Calculated properties

When TaPtGa (F-43m) is calculated with r²SCAN, the volume is 18 Å³ per atom.

We ran GGA-PBEsol on O6PtSrW (P312) and found that its volume is 14 Å³ per atom.

We ran GGA-PBEsol on RhPt2Zn (C2/m) and found that its volume is 14 Å³ per atom.

We ran SevenNet-l3i5 (machine-learned potential) on barium orthosilicate (I4/mmm) and found that its volume is 15 Å³ per atom. When Ba2SiO4 (Pnma) is measured, the volume is 15.84 Å³/atom (diffraction).

When diplatinum silicide (I4/mmm) ((100) biaxial strain, ε = +1.2%) is calculated with PET-OMAD-S (machine-learned potential), the volume is 15 Å³ per atom. In experiments on unstrained Pt2Si (I4/mmm), the volume is 15.49 Å³/atom (diffraction).

We ran LDA on SrAu3Ga2 (P6/mmm) and found that its volume is 20 Å³ per atom.

We ran r²SCAN on Ba2CaMg6Sb6 (P-31m) and found that its volume is 31 Å³ per atom.

When CdHgSeTe (R3m) is calculated with LDA, the volume is 31 Å³ per atom.